Formula & Symmetry & Case & Method & Result & measured \\
\hline
CuCo4InSe8 & F-43m & - & HSE06 & calculated Eg^dir 1.60 eV & - \\
orthorhombic Cr2ThB6 & Immm, No. 71 & - & r2SCAN & ρ 7.84 g/cm³; energy above the convex hull of competing phases -4 meV/atom; cohesive energy 6.12 eV atom⁻¹; density of states at the Fermi energy 0.29 per eV per atom & - \\
hexagonal PdTi3C2 & P6_3/mmc, No. 194 & - & r2SCAN & magnetization M 0.0 μB per atom & - \\
Ta4BeAl & P4/mcc & (111) surface & r2SCAN & work function Φ 4.1 eV & - \\
tetragonal MnTi2B2 & P4/mbm, No. 127 & - & r2SCAN & ρ 5.54 g/cm³; energy above the convex hull of competing phases -21 meV/atom; cohesive energy 5.74 eV atom⁻¹; density of states at the Fermi energy 0.26 per eV per atom & - \\
monoclinic As16S17 & P2, No. 3 & - & HSE06 & calculated band gap Eg 2.3 eV & - \\
CaLa4Mo2O12 & C2/m & - & r2SCAN+U & calculated Eg^dir 2.17 eV & - \\
hexagonal TbHTe & P-6m2, No. 187 & - & r2SCAN & average volume per atom 20 Å^3/atom & - \\
tetragonal Al3Cr & I4/mmm, No. 139 & - & r2SCAN & maximum local magnetic moment 2.74 Bohr magnetons; saturation magnetisation μ_0M_s 0.00 T; magnitude of the spin polarization at the Fermi level 0.00 %; energy of the lowest non-ferromagnetic order relative to the ferromagnetic state -198 meV per magnetic atom & - \\
cubic IrCr3N & Pm-3m, No. 221 & (100) face & r2SCAN & surface energy γ 2.0 J/m2 & - \\
tetragonal Al3Co5 & P4/mmm, No. 123 & - & r2SCAN & formation energy per atom -0.4 eV atom⁻¹ & - \\
monoclinic TeSe5 & C2, No. 5 & - & HSE06 & calculated Eg^dir 1.49 eV & - \\
orthorhombic MoYO3 & Pnma, No. 62 & - & Boltzmann equation in the hybrid HSE06 & off-diagonal share of the phonon thermal conductivity at 300 K calculated with HSE06 22.51 %; mean relative phonon linewidth at 300 K (HSE06) 4.4 % & - \\
Ag2ZnSiS4 & I-4 & - & HSE06 & calculated band gap Eg 2.8 eV & Ag2ZnSiS4 (Pc): optical gap = 3.28 eV \\
TlV3O9 & C2/c & - & DD-r2SCANH with spin-orbit coupling & lowest direct band-to-band transition energy minus band gap in DD-r2SCANH 0.00 eV & - \\
monoclinic ordered Zr0.75Ti0.25SnO3 & Pm, No. 6 & - & HSE06 & high-frequency dielectric constant ε∞ 5.25; min ω_opt(Γ) 55 cm-1; highest Γ-point phonon frequency including LO–TO splitting 766 cm-1 & - \\
orthorhombic CaB2O4 & Pbcn, No. 60 & - & r2SCAN0, of the electrons alone, at long wavelengths & birefringence magnitude 0.116; n 1.605 & - \\
cubic Ir3Os & Pm-3m, No. 221 & (110) face & r2SCAN & work function Φ 5.0 eV & - \\
monoclinic ZnLaC & C2/m, No. 12 & - & r2SCAN & 300 K resistivity of 8-nm-wide square nanowires from r2SCAN, corrected for spin-orbit interaction where applicable 67.9 uOhm cm; electron Drude lifetime τD at T = 300 K from r2SCAN, with spin–orbit correction if any 4.7 fs; phonon contribution to the resistivity at 77 K from Ziman's formula with the r2SCAN functional and any spin-orbit coupling (SOC) correction 13.35 uOhm cm; r2SCAN plasma energy including any spin-orbit correction 3.69 eV; relative temperature coefficient of the electron-phonon resistivity, d(ln ρ)/dT, at 300 K 0.366 % per K; resistivity anisotropy ρ_max/ρ_min (r2SCAN, with any spin-orbit correction) 3.04 & - \\
NaGd4S5 & I4/m & - & r2SCAN & maximum local magnetic moment 7.03 Bohr magnetons; saturation magnetisation μ_0M_s 0.00 T; magnitude of the spin polarization at the Fermi level 0.00 %; energy of the lowest non-ferromagnetic order relative to the ferromagnetic state -33 meV per magnetic atom & - \\
orthorhombic Al2GaP3 & Imm2, No. 44 & - & r2SCAN & ρ 2.93 g/cm³; energy above the convex hull of competing phases 3 meV/atom; cohesive energy 4.03 eV atom⁻¹ & - \\
YAG (Y3Al5O12) & Ia-3d & - & HSE06 & calculated Eg^dir 6.26 eV & optical gap = 6.9 eV (295 K, host exciton peak) \\
tetragonal ordered Hf0.5Zr0.5TiAs & I4mm, No. 107 & - & r2SCAN & ρ 8.16 g/cm³; energy above the convex hull of competing phases 4 meV/atom; cohesive energy 5.57 eV atom⁻¹; density of states at the Fermi energy 0.45 per eV per atom & - \\
monoclinic MoSn2O6 & P2_1/c, No. 14 & (011) face & r2SCAN & surface energy γ 0.5 J/m2 & - \\